{"formula": "ordered CdS₀.₅Se₀.₅", "sg": "P4/mmm", "case": "uniaxial [001] strain of +1.6%, laterally clamped", "xc": "r2SCAN+D4", "remark": "without LO-TO splitting", "highest phonon wavenumber at q = 0 (without LO–TO splitting) [cm^-1]": 191}
{"formula": "body-centered cubic elemental potassium", "xc": "r2SCAN", "average volume per atom [Å^3/atom]": 76.4, "lab value": "volume = 71.77 Å³/atom (66 K, diffraction)"}
{"formula": "W6CdSiSe6", "sg": "P-6", "xc": "GFN1-xTB (tight binding)", "average volume per atom [Å^3/atom]": 20.3}
{"formula": "InAl₂Sb₃", "sg": "P1", "case": "uniaxial [001] strain of +4.5%", "xc": "r2SCAN0", "calculated VBM–CBM gap [eV]": 2.00}